[SOGGA] ZnInGaS₃Te (P1): mean electronic relative permittivity = 7.072, long-wavelength refractive index (mean over directions) = 2.659
[HSE06] Ti₆ZnSn (Pm3̄), on the lattice of Ti6ZnGa: calculated band gap = 0.0 eV
[SevenNet-0 (machine-learned potential)] NbVIr₂O₈ (Immm): volume = 11 Å³ per atom
[vdW-DF-cx] MgCdAg₂ (Fm3̄m): density of states within about 0.2 eV of the Fermi level = 0.260 states/eV per atom, mean Fermi velocity = 13.89 10⁵ m/s
[PET-OMAD-S (machine-learned potential)] Sc₂Ti₃N₄ (P3̄m1): volume = 11 Å³ per atom
[HISS] Na₂CsNbO₄ (I4̄2m), -3% biaxial strain in the (001) plane: lowest optical phonon at the zone centre (negative if imaginary) = 87.85 cm⁻¹
[rVV10] Ti₃S₃Se₂Te (P3m1): formation energy = -1.1 eV per atom
[HSE06] Ag₃SO₄F (P4̄3m), at 4 GPa: calculated band gap = 2.6 eV
[r²SCAN+D3(BJ)] Ti₃VC₂Si₂ (Pm) (remark: doubtful: the average over energy may be far from the value at the Fermi level itself, and can even change the other way): density of states within about 0.2 eV of the Fermi level = 0.525 states/eV per atom
[HSE06] Ba₂ZnWO₆ (barium zinc tungstate) (I4/mmm), on the lattice of Sr2ZnWO6: calculated smallest direct gap = 4.772 eV
[r²SCAN] TaTe₄ (tantalum tetratelluride) (P4/mcc), +3.38% shear strain between [110] and [001] (remark: without LO-TO splitting): highest zone-center phonon = 178 cm⁻¹
[OFR2] Cs3Na3As2 (R-3m): volume = 39 Å³ per atom
[LDA] BaCaCdAs₂ (Cmc2₁): calculated smallest direct gap = 0.606 eV
[HSE06] TiAgF6 (P-1), +0.5% biaxial strain in the (001) plane: lowest optical phonon at the zone centre (negative if imaginary) = 51.08 cm⁻¹
[LDA] Tl₂SBr₅Cl (I4mm): mean electronic relative permittivity = 7.667, long-wavelength refractive index (mean over directions) = 2.769
[MACE-MPA-0 (machine-learned potential)] KAuP₂ (Cm): lowest optical phonon at the zone centre (negative if imaginary) = 66.41 cm⁻¹
[HSE06] B20 nickel monosilicide (P2₁3), +1.2% uniaxial strain along [111]: volume = 11 Å³ per atom; vs experiment: unstrained NiSi (Pnma): volume = 12.15 Å³/atom (diffraction)
[r²SCAN] HfZr₃Ag₈ (Immm): density of states within about 0.4 eV of the Fermi level = 0.498 states/eV per atom
[r²SCAN] NbWGe2Si2 (C2/m): volume = 15 Å³ per atom
[r²SCAN+SOC] AuPd (Pmmn): density of states within about 0.2 eV of the Fermi level = 0.722 states/eV per atom
[MS1] FeIr₃ (P2/m): density of states within about 0.4 eV of the Fermi level = 0.871 states/eV per atom, largest spin moment on one atom = 3.126 μB
[HSE06] MgIn₂O₄ (magnesium indium oxide) (P2₁/m): calculated band gap = 3.0 eV
[SCAN+rVV10] PdNiP (P-62m): density of states within about 0.2 eV of the Fermi level = 0.581 states/eV per atom
[r²SCAN] Al2PN (P-4m2): volume = 15 Å³ per atom